DFT results

PBE0 predicts that Fe4O5 (Cmcm) has a calculated band gap of 0.00 eV.
GGA-PBEsol predicts that Ba6SbB3S12 (P21/c) has a calculated direct band gap of 2.40 eV.
vdW-DF2 predicts that NiYC2 (Amm2) has a longitudinal sound velocity of 6.55 km/s, a S-wave velocity VS of 3.76 km/s and a Debye temperature of 524 K. In experiments on NiYC2 (Cm), the Debye temperature is 582 K (calorimetric, relaxation calorimetry).
r2SCANh predicts that antifluorite potassium sulphide has a heat of formation of -1.27 eV/atom. When K2S (Fm-3m) is measured, the formation enthalpy is -88 kcal/mol, or -1.27 eV/atom (298 K).